Calculated properties

Compound & Space group & Case & Theory & Remark & Result & measured \\
\hline
CaIr2SiGe & I4mm & - & PBEsol & - & in-plane ρλ product 20.72 10⁻¹⁶ Ω m²; ρλ figure of merit for c-axis transport 13.85 10⁻¹⁶ Ω m²; Poisson's ratio (Voigt–Reuss–Hill average) 0.252; longitudinal sound velocity v$_l$ (polycrystalline) 5.013 km/s; transverse elastic wave velocity in the polycrystal 2.886 km/s; Debye temperature from elastic constants 370.9 K & - \\
AgGaSe$_2$ & Pmn2$_1$, no. 31 & in the InGaSe$_2$ lattice & PBEsol & - & average distance from each atom to its closest neighbor 2.468 Å; ⟨d$_{NN}$⟩ (Ag site, 4-fold coordination) 2.665 Å & - \\
ε-Ti2N & P42/mnm & +0.75% uniaxial strain along [110] & HSE06 & without LO-TO splitting & top zone-centre optical mode 660 cm⁻¹ & - \\
La$_2$PtAl$_3$ & R$\bar{3}$m, no. 166 & - & HSE06 & - & average volume per atom 21.2 Å^3/atom & - \\
ScGaAlN$_3$ & I4mm, no. 107 & +0.8% axial strain in the [001] direction & PET-OMat-S (machine-learned potential) & - & average volume per atom 10.1 Å^3/atom & - \\
TiNbVBi & I4/mmm, no. 139 & (100) biaxial strain, ε = -1% & optB88-vdW & - & theoretical VBM–CBM gap 0.00 eV & - \\
C40 TaGe$_2$ & - & at a pressure of 10 GPa & PBEsol & - & average volume per atom 15.0 Å^3/atom & TaGe2 (P6222) at ambient pressure: volume 15.79 Å³/atom (diffraction) \\
Hf$_3$S$_4$Se$_2$ & Cm, no. 8 & - & r2SCAN+rVV10 & - & direction-averaged hole mass m$_h$ (harmonic mean) 0.338 m₀ & - \\
Ta$_2$MoIr & P4/mmm, no. 123 & in the Ta$_2$MoCo lattice & r2SCAN & doubtful: differences from other cells or methods may come from unequal k-meshes, smearings or other settings; without LO-TO splitting & top zone-centre optical mode 264 cm⁻¹ & - \\
ZnSiO$_3$ & R32, no. 155 & - & HISS & - & theoretical VBM–CBM gap 6.55 eV & - \\
Ga2Al2N3P & P3m1 & - & r2SCAN & doubtful & resistivity ρ at 300 K 35.0 micro-ohm cm & - \\
half-Heusler NbIrGe & - & - & evGW0@PBEsol & - & theoretical VBM–CBM gap 1.00 eV & - \\